Calculated properties

Task: estimate the PBEsol result for hafnium titanium boride (HfTiB2) [P21/m].
Answer: computed Eg 0.00 eV

Q: What does PBEsol give for cesium cadmium zinc chloride (Cs6CdZnCl10) [I-42m]?
A: The computed Eg is 3.84 eV.

Q: What does PW91 give for magnesium zinc oxide (MgZn2O3) [P63mc] (at p = 6 GPa)?
A: The computed Eg is 1.59 eV.
When MgZn2O3 (alloy, P63mc) is measured, the band gap is 3.99 eV (film, optical transmission).

Task: estimate the PBE result for BaAl2SnO6 [R3] (on the lattice of PbAl2SnO6).
Answer: computed Eg 1.79 eV

Q: What does GW (G₀W₀@PBE) give for Mg2AsI [P3m1]?
A: The computed Eg is 2.52 eV.

Q: What does BLYP give for In5N2P3 [Cm] (ε_biax = -2% in the (11-20) plane)?
A: The computed Eg is 0.00 eV.

Task: estimate the HSE06 result for Cs2PbGeI6 [Fm-3m].
Answer: computed Eg 1.19 eV

Q: What does PBEsol give for HfTa2NbN4 [P-6m2] (+1.2% biaxial strain in the (0001) plane)?
A: The computed Eg is 0.00 eV.

Q: What does PBEsol give for Ru6AgNi [P-6m2]?
A: The computed Eg is 0.00 eV.

Q: What does HSE06 give for BiPSeTe2 [R3m] (remark: doubtful: the step to a band edge, which was taken from another method's bands, may not hold here)?
A: The computed Eg is 0.00 eV.

Task: estimate the PBE result for potassium silver chloride (KAgCl2) [P-3m1] (at the lattice parameters of RbAgCl2).
Answer: computed Eg 2.54 eV

Task: estimate the PBE result for InAl intermetallic [Pm-3m].
Answer: computed Eg 0.00 eV

Q: What does HSE06@PBE give for ReO3-type WO3?
A: The computed Eg is 2.13 eV.
Measurements on WO3 (P21/c) find a band gap of 2.7 eV.

Task: estimate the HSE06@PBE result for indium aluminum nitride (InAl5N6) [P3m1] (at p = 15 GPa).
Answer: computed Eg 2.78 eV

Task: estimate the r2SCAN result for CaPd2Cd intermetallic [Fm-3m].
Answer: computed Eg 0.00 eV

Q: What does LDA give for AlBN2 [Imm2]?
A: The computed Eg is 2.28 eV.

Q: What does GW (G₀W₀@PBE) give for SnGeO4 [Cmmm] (ε_biax = -1% in the (001) plane)?
A: The computed Eg is 2.79 eV.

Task: estimate the HSE06 result for molybdenum vanadium oxide (MoV3O8) [C2/m] (ε_biax = +0.75% in the (001) plane).
Answer: computed Eg 0.00 eV

Q: What does PBE give for chromium tungsten nitride (CrWN2) [P-6m2] (ε_biax = -1.5% in the (0001) plane)?
A: The computed Eg is 0.00 eV.

Task: estimate the PBE+D3 result for SnSiO4 [Cmmm].
Answer: computed Eg 1.45 eV

Q: What does r2SCAN give for tetragonal SiS2?
A: The computed Eg is 3.55 eV.

Task: estimate the WC result for half-Heusler IrMnSb (under biaxial strain of +2.25% in the (111) plane, other dimensions fixed).
Answer: computed Eg 0.00 eV

Q: What does PBEsol give for CePdGa6 intermetallic [P4/mmm] (ε_biax = -1% in the (100) plane)?
A: The computed Eg is 0.00 eV.

Task: estimate the LDA+SOC result for cesium potassium magnesium selenide (CsKMgSe2) [P-4m2].
Answer: computed Eg 1.20 eV